Simulation summary

Ti4MoCo (space group Cmmm, orthorhombic) by SCAN+rVV10 -> DOS within ~0.2 eV of E_F 1.357 states/eV per atom
V5S4Se6 (space group P3m1) by rMS-RPBEl -> DOS within ~0.4 eV of E_F 0.629 states/eV per atom
cesium thallium trichloride (space group Pm-3m, cubic) by PBEsol -> E_form -1.36 eV atom⁻¹
YIrInGa4 (space group P4/mmm, tetragonal) by PBEsol -> V/N 18.6 Å³ per atom
ZrTa2Fe3 (space group P4/mmm, tetragonal), ferromagnetic order by LDA (VWN) -> DOS within ~0.4 eV of E_F 0.931 states/eV per atom, spin polarization near the Fermi level 33.95 %, maximum site-projected spin moment 0.738 Bohr magnetons
LiBi4Nb3O14 (space group C2/c), +3% shear strain between [001] and [010] by PBEsol -> theoretical bandgap energy 2.71 eV [lab value: unstrained LiBi4Nb3O14 (C2/c): band gap 3.0 eV (UV-visible spectra)]
Pt3Ge (space group Imma, orthorhombic) by SOGGA11 (remark: doubtful: it includes the strain energy of another functional's geometry) -> E_form -0.34 eV atom⁻¹
Mg3Pd4Al2 (space group P-3m1, trigonal) by vdW-DF-cx (remark: doubtful: it includes the strain energy of another functional's geometry) -> E_form -0.70 eV atom⁻¹